crystal & symmetry & theory & result & measured \\
\hline
Ni2 Rh1 Zr2 & No. 127 & r²SCAN & wavelength at the reflectance minimum 500 nm; R_min at the reflectivity dip 49 % & - \\
Co4Al13 & C2/m & r²SCAN & shear modulus μ 71.1 GPa; Young's modulus E 180 GPa; Poisson's ratio 0.27; theoretical density 4.11 g/cm^3; bulk modulus (K) 129 GPa; Ranganathan–Ostoja-Starzewski anisotropy index 0.55 & Co4Al13 (orthorhombic, Pmn21): density 3.966 g/cm³ (single crystal, X-ray) \\
Dy3Ga5O12 & Ia-3d & r²SCAN & mean atomic volume 11.5 Å3/atom & volume 11.65 Å³/atom (300 K, diffraction) \\
Sm2(CN2)3 & C2/m & r²SCAN & conduction-band effective mass 0.81 m_0 & - \\